First-principles data

At the WC level, the (110) surface plane of RuIr in P4/mmm (slab thickness = 9.6 Å) shows a computed band gap of 0.00 eV.

According to DFT-PBE, the (110) surface of W2CoNi in Pmmm (8.7 Å film) has a computed band gap of 0.00 eV.

At the DFT-PBEsol level, the (11-20) surface plane of SnSi2Ge3 in P3m1 (H-terminated 4.1 Å slab) shows a computed band gap of 1.95 eV.

According to DFT-r2SCAN, the (10-10) surface plane of NbCrGe in P-62m (slab thickness = 11.6 Å) (remark: doubtful) has a computed band gap of 0.00 eV.

At the r2SCAN+rVV10 level, the (100) surface of CoPtNi2Si4 in P21/m (7.7 Å film) shows a computed band gap of 0.00 eV.

According to PBE+rVV10L, NaAg3F4 in Pm-3m has a computed band gap of 0.00 eV.

In the lab, ZrO2 (phase not stated) shows a band gap of 5.8 eV (gate oxide). According to DFT-PBEsol, the (100) surface of ZrO2 in Pca21 (7.9 Å film) (remark: doubtful: the cells may differ in a second way, such as a distortion that only some of them made, so their differences needn't come from the stated change) has a computed band gap of 3.57 eV.

According to DFT-r2SCAN, the (010) surface plane of TaNbO5 in Cm (slab thickness = 5.8 Å) has a computed band gap of 2.83 eV.

At the DFT (LDA) level, the (11-20) surface plane of Hg2AsI in R3m (slab thickness = 4.4 Å) shows a computed band gap of 1.98 eV.

As measured, bulk MnAlGe (P4/nmm) has a band gap of 0 eV (metallic, no gap). According to vdW-DF2, the (100) surface plane of C38-type MnAlGe (slab thickness = 3.9 Å) has a computed band gap of 0.00 eV.

At the PBEsol0 level, MgSn2GeO4 in Pm shows a computed band gap of 2.44 eV.

Experiment gives WTe2 (1T') a band gap of 0.06 eV (monolayer, film, epitaxial, approximate, spin-orbit gap, STS and ARPES). At the rVV10 level, an ultrathin sheet of WTe2 in R3m (3-layer-thick film) shows a computed band gap of 0.89 eV.

At the DFT (LDA) level, Co5AgPd in P21/m shows a computed band gap of 0.00 eV.

Experimentally, bulk TlI (Cmcm) has a band gap of 2.79 eV. At the DFT-HSE06 level, the (001) surface of TlI in Fm-3m (3.6 Å film) shows a computed band gap of 3.52 eV.

At the HSE06@PBE level, SnGeSi22 in P1 shows a computed band gap of 1.07 eV.

In experiments on bulk Te (P3121), the band gap is 0.33 eV (298 K). At the HSE06+D3(BJ) level, the (0001) surface of trigonal Te in P3121 (9.9 Å film) shows a computed band gap of 0.00 eV.

According to PBE+D3(BJ), SnPtS4 in P2/m has a computed band gap of 0.72 eV.

Experiment gives bulk TeO3 (VF3-type rhombohedral (phase I, beta-TeO3), R-3c) a band gap of 3.25 eV (powder). At the RPBE+D3 level, the (100) surface plane of TeO3 in Pnma (slab thickness = 13.2 Å) shows a computed band gap of 0.45 eV.

Experiment gives bulk InN (wurtzite, P63mc) a band gap of 0.7 eV (298 K, approximate). At the HSEsol level, the (11-20) surface of wurtzite InN in P63mc (7.1 Å film) shows a computed band gap of 1.24 eV.

As measured, bulk HfS2 (P-3m1) has a band gap of 1.9 eV. At the DFT-PBEsol level, an ultrathin sheet of 1T-HfS2 in P-3m1 (2-layer-thick film) shows a computed band gap of 1.03 eV.

Measurements on bulk SnSe2 (phase not stated) find a band gap of 1.0 eV (single crystal, indirect, forbidden transitions, optical absorption). According to HSE06@PBE, the (110) surface plane of SnSe2 in I-42d (slab thickness = 8.9 Å) has a computed band gap of 2.17 eV.

At the DFT-HSE06 level, an ultrathin sheet of BiSbTe3 in C2/m (layer count 1) shows a computed band gap of 1.28 eV.

At the DFT-PBE level, ScCoSn in Fmmm shows a computed band gap of 0.00 eV.

At the DFT-PBE level, an ultrathin sheet of V2MoO8 shows a computed band gap of 1.25 eV.

Experimentally, bulk CsI (Pm-3m) has a band gap of 6.2 eV. At the DFT-HSE06 level, the (110) surface plane of CsCl-type CsI in Pm-3m (slab thickness = 16.5 Å) shows a computed band gap of 4.28 eV.

According to DFT-PBE, the (110) surface plane of Fe2RhCo in P4/mmm (slab thickness = 8.2 Å) has a computed band gap of 0.00 eV.

As measured, ScN (Fm-3m) has a band gap of 0.9 eV. According to DFT-HSE06, h-ScN in P63/mmc has a computed band gap of 1.48 eV.

At the mBJ level, KNa2Nb3O9 in P3m1 shows a computed band gap of 3.17 eV.

At the DFT-PBE level, a (010) film of MgZn2O3 (about 15 Å thick ({110} on the underlying cubic axes), with Cu for the outermost Zn) shows a computed band gap of 0.00 eV.

At the AM05 level, the (100) surface of CoCu in C2/m (12.1 Å film) shows a computed band gap of 0.00 eV.

Experimentally, bulk MgSiN2 (Pna21) has a band gap of 5.6 eV (X-ray emission and absorption). According to HSE06@PBE, the (11-20) surface plane of MgSiN2 in R3m (slab thickness = 9.2 Å) has a computed band gap of 2.88 eV.

In the lab, Lu3NbO7 (alloy, Fm-3m) shows a band gap of 3.8 eV (absorption edge in optical transmission). According to HSE06@PBE, Lu3NbO7 in Cmcm has a computed band gap of 4.83 eV.